{"compound": "monoclinic ordered Si2.5Ge0.5N4", "space_group": "#6", "system": "+0.75% (001) biaxial strain", "method": "GFN1-xTB (tight binding)", "volume [A^3/atom]": 11.7}
{"compound": "hexagonal AuAlS2", "space_group": "#194", "method": "PBEsol+D3", "remark": "without LO-TO splitting", "maximum zone-center phonon frequency (no LO-TO splitting) [cm^-1]": 524}
{"compound": "marcasite-type ruthenium diarsenide", "system": "+2.4% (001) biaxial strain", "method": "MS2", "strain energy [meV/atom]": 24.29, "mean in-plane stress σ_∥ (positive = tensile) [GPa]": 9.371}
{"compound": "CdSn3O4", "system": "two-dimensional crystal, uniaxially strained in-plane by -2%, normal to a shortest lattice vector", "method": "GLLB-SC", "calculated E_g^dir [eV]": 3.377}
{"compound": "cubic Li2PdSb", "space_group": "#216", "method": "DFT (PBEsol)", "lowest optical phonon frequency at Γ (imaginary shown as negative) [cm^-1]": 131.5}
{"compound": "tetragonal trizinc diphosphide", "system": "+1.6% uniaxial strain parallel to [100]", "method": "DFT (PBE)", "remark": "doubtful: the gap is so narrow that the bands may be inverted", "reciprocal of the direction-averaged inverse hole effective mass [mₑ]": 0.194}
{"compound": "tetragonal ordered AlP0.5As0.5", "space_group": "#115", "system": "+1.5% shear deformation between [001] and [110]", "method": "DFT (PBE)", "lowest optical phonon frequency at Γ (imaginary shown as negative) [cm^-1]": 87.38, "direction-averaged optical dielectric constant": 8.835}
{"compound": "tetragonal ordered In0.5Al0.5P", "space_group": "#115", "system": "-1% (001) biaxial strain", "experimental value": "In0.5Al0.5P (alloy, F-43m): smallest direct gap 2.69 eV (film, 5 K)", "method": "GLLB-SC", "calculated electronic band gap [eV]": 2.49}
{"compound": "Mg2SiO4", "space_group": "P-3m1", "system": "+2% uniaxial strain along [0001]", "method": "DFT (PBEsol)", "strain energy [meV/atom]": 3.998, "applied uniaxial stress (σ > 0 for tension) [GPa]": 6.145}
{"compound": "trigonal HfZr2S6", "space_group": "#164", "method": "rev-vdW-DF2", "conduction-band effective mass [mₑ]": 0.61}
{"compound": "monoclinic InGaAl2SbAs3", "space_group": "#6", "method": "DFT-LDA", "volume [A^3/atom]": 25.0}
{"compound": "Ba10P5ClBr4", "space_group": "R-3m", "method": "PET-OMat-S (machine-learned potential)", "remark": "without LO-TO splitting", "maximum zone-center phonon frequency (no LO-TO splitting) [cm^-1]": 241}
{"compound": "tetragonal YSc2InN4", "space_group": "#139", "method": "LAK", "conduction-band effective mass [mₑ]": 0.37}
{"compound": "monoclinic LiAlAs2O7", "space_group": "#5", "method": "vdW-DF-C09", "volume [A^3/atom]": 11.0}
{"compound": "rhombohedral MnO (manganese monoxide)", "space_group": "#166", "system": "-0.5% (0001) biaxial strain", "experimental value": "unstrained MnO (Fm-3m): volume 10.98 Å³/atom (diffraction)", "method": "PET-OMat-S (machine-learned potential)", "volume [A^3/atom]": 11.4}
{"compound": "tetragonal Mn6PbGaC2", "space_group": "#123", "method": "SevenNet-0 (machine-learned potential)", "volume [A^3/atom]": 12.0}
{"compound": "tetragonal HfGeN2", "space_group": "#123", "method": "PET-MAD-S 1.6 (machine-learned potential)", "volume [A^3/atom]": 11.6}
{"compound": "NaLaHf2O6", "space_group": "I-42m", "system": "+1% biaxial strain in the (110) plane", "method": "DFT (r2SCAN)", "volume [A^3/atom]": 13.4}
{"compound": "cubic Cr6GaPb", "space_group": "#200", "method": "DFT (PBE)", "mean density of states in a window of roughly ±0.2 eV centred on E_F [states/eV per atom]": 0.810}
{"compound": "cubic lanthanum aluminum oxide", "space_group": "#221", "system": "-1.5% uniaxial strain parallel to [110]", "experimental value": "unstrained LaAlO3 (perovskite): band gap 5.6 eV (d-state bandgap)", "method": "WC", "calculated electronic band gap [eV]": 3.25}
{"compound": "tetragonal Li5ZrNAs2", "space_group": "#123", "method": "DFT (PBEsol)", "formation energy from the elements [eV/atom]": -0.78}
{"compound": "orthorhombic ordered Na0.5Li0.5Ge", "space_group": "#44", "method": "PET-MAD-S 1.6 (machine-learned potential)", "formation energy from the elements [eV/atom]": 0.04}
{"compound": "B1 lead(II) telluride", "system": "-2.4% uniaxial strain parallel to [001]", "experimental value": "unstrained PbTe (Fm-3m): highest zone-centre phonon 31.7 cm⁻¹ (a transverse optical mode, at 300 K)", "method": "DFT (PBEsol)", "remark": "without LO-TO splitting", "maximum zone-center phonon frequency (no LO-TO splitting) [cm^-1]": 69}
{"compound": "AgBiO2", "space_group": "R-3m", "system": "+1.5% biaxial strain in the (0001) plane", "method": "PBE+D3(BJ)", "conduction-band effective mass [mₑ]": 0.45}
{"compound": "rhombohedral PbGePAs", "space_group": "#160", "method": "DFT-LDA", "volume [A^3/atom]": 27.9}
{"compound": "orthorhombic ordered Ge0.25Sn0.75O2", "space_group": "#47", "method": "PW91", "remark": "doubtful: the gap is so narrow that the bands may be inverted", "reciprocal of the direction-averaged inverse hole effective mass [mₑ]": 1.608}
{"compound": "ReO3-type tungstic oxide", "system": "+3% uniaxial strain parallel to [111]", "method": "DFT (PBE)", "lowest optical phonon frequency at Γ (imaginary shown as negative) [cm^-1]": -314.3}
{"compound": "orthorhombic ordered Hf0.5Zr0.5N", "space_group": "#51", "system": "biaxially strained by -3.6% in the (010) plane, cell otherwise fixed", "method": "DFT (PBE)", "mean density of states in a window of roughly ±0.2 eV centred on E_F [states/eV per atom]": 0.232, "strain energy [meV/atom]": 67.51, "mean in-plane stress σ_∥ (positive = tensile) [GPa]": -27.10}
{"compound": "CdGeSb2Se5", "space_group": "P3m1", "system": "-1% biaxial strain in the (0001) plane", "method": "HSE06@PBE", "remark": "doubtful: the step to a band edge, which was taken from another method's bands, may not hold here", "calculated electronic band gap [eV]": 0.55}
{"compound": "trigonal Si4C3Ge", "space_group": "#156", "method": "LAK", "mean density of states in a window of roughly ±0.2 eV centred on E_F [states/eV per atom]": 0.172}
{"compound": "tetragonal NaCuSe", "space_group": "#129", "system": "biaxially strained by +2.4% in the (110) plane, cell otherwise fixed", "method": "DFT (PBE)", "mean nearest-neighbour (NN) spacing [angstrom]": 2.727, "shortest center-to-vertex distance in the Se coordination polyhedron [angstrom]": 2.583, "distance from Se to its farthest first-shell neighbor [angstrom]": 2.583}
{"compound": "Ta3NbS10", "space_group": "P4mm", "system": "at 4 GPa", "method": "PW91", "mean density of states in a window of roughly ±0.4 eV centred on E_F [states/eV per atom]": 0.406}